## PdFe2S6 (space group P2_1/c)
r2SCAN+rVV10 results
density: 5.26 g/cm³
energy above competing phases: 76 meV/atom
cohesive energy: 4.06 eV/atom
states at Fermi level: 0.36 per eV per atom

## Al2GeSe4 (space group P1)
r2SCAN+rVV10 results
net magnetic moment: 0.00 μB/atom

## YKO2 (space group R-3m)
G₀W₀@r2SCAN, before the exciton results
calculated band gap by G0W0, before the exciton: 6.51 eV

## Pa (space group I4/mmm)
r²SCAN results
calculated band gap: 0.00 eV
experiment: band gap = 0 eV (a metal, no gap)

## RhSn2 (space group I4/mcm)
r²SCAN results
volume: 19.7 Å³/atom
experiment: volume = 19.25 Å³/atom (diffraction)

## Y2C electride (space group R-3m)
r2SCAN+rVV10 results
density: 4.58 g/cm³
energy above competing phases: -66 meV/atom
cohesive energy: 5.89 eV/atom
states at Fermi level: 0.41 per eV per atom

## NiZnF6 (space group R-3)
r2SCAN+rVV10 results
density: 4.61 g/cm³
energy above competing phases: -99 meV/atom
cohesive energy: 3.58 eV/atom

## Pr5Pt3 (space group P63/mcm)
r²SCAN results
density: 9.92 g/cm³
energy above competing phases: 36 meV/atom
states at Fermi level: 0.80 per eV per atom